First-principles data

DFT (LDA) run on cubic SrSnO3 (space group Pm-3m) finished: volume = 13.1 Å³ per atom; vs observed: SrSnO3 (Pnma): volume = 13.07 Å³/atom (diffraction)
DFT-PBE run on barium aluminum germanide BaAlGe (space group P-6m2), aluminum-site tin, 1 in every 8, with +2.25% equibiaxial strain parallel to (0001) in the ordered crystal's frame finished: density of states within about 0.4 eV of the Fermi level = 0.542 states/eV per atom
DFT-PBEsol run on barium strontium titanium oxide BaSrTi2O6 (space group Cm), neutral interstitial oxygen, simulation box of 30 atoms finished: computed widest gap near the Fermi level = 1.902 eV, computed gap between filled and empty levels = 1.902 eV; vs observed: Ba0.5Sr0.5TiO3 (alloy, Pm-3m): optical gap = 3.2 eV (film, spin-coated at 8000 rpm on Si(100), annealed 850 C, reflectance Tauc plot)
DFT-PBEsol run on scandium indium nitride Sc2InN3 (space group P21/m), (100) facet, 11.1 Å thick film finished: work function = 5.23 eV
DFT-r2SCAN run on Zr3GeO8 (space group I-42m), In substituting for Zr (8-fold site), 1 in 6 finished: largest spin moment on one atom = 0.060 μB
DFT-PBE run on iron nickel boride FeNiB2 (space group Pmn21), (100) facet, 9.2 Å thick film (remark: doubtful) finished: mean distance to the nearest neighbour = 1.939 Å, distance between the film's outermost nuclei = 7.725 Å, shortest distance between two atoms = 1.790 Å
DFT-PBEsol run on cesium yttrium cadmium nitride CsYCdN2 (space group P-4m2) finished: bulk modulus = 44 GPa
PW91 run on BiRuO3 (space group R3c), Pd substituting for Ru, 25% Pd finished: density of states within about 0.4 eV of the Fermi level = 0.612 states/eV per atom